First-principles data

With r²SCAN, we obtain for beta-SnS (space group Cmcm) a high-frequency dielectric constant of 16.59. In the lab, SnS (Pnma) shows an electronic permittivity of 19 (single crystal, along b, 300 K, oscillator fit to polarised far-infrared reflectivity).
Calculations on AcBO3 (space group R3m) with r2SCAN+rVV10 yield a static dielectric constant of 13.
Calculations on NaAuTe (space group Cmcm, #63) with HSE06, of the electrons alone, at long wavelengths yield a n_max − n_min of 0.560 and a refractive index n of 2.390.
Calculations on NbTeI (space group R3m) (gap: G0W0, wavelength: 1064, thickness: 500) with r2SCAN+rVV10 with independent particles and G0W0's gap, where absorption reaches 1 per μm (remark: by direct transitions alone, 0.04 eV above the indirect gap) yield a photon energy at which the absorption coefficient reaches 1 μm⁻¹ of 0.85 eV.
With r²SCAN, we obtain for Re3BeAlSi4 (space group C2, #5) a mass density of 10.29 g/cm^3 and a cohesive energy of 5.81 eV atom⁻¹.
Calculations on LiGa (space group P4/mmm, #123) with r²SCAN yield an electron-phonon resistivity at 300 K of 10 μΩ cm.
With r2SCAN+rVV10, we obtain for PbHf2N3 (space group P-3m1, #164) a V/N of 14 Å³/atom.
Calculations on ZrOSe (space group P4/nmm) with r²SCAN yield an ε_elec from r2SCAN of 11.20.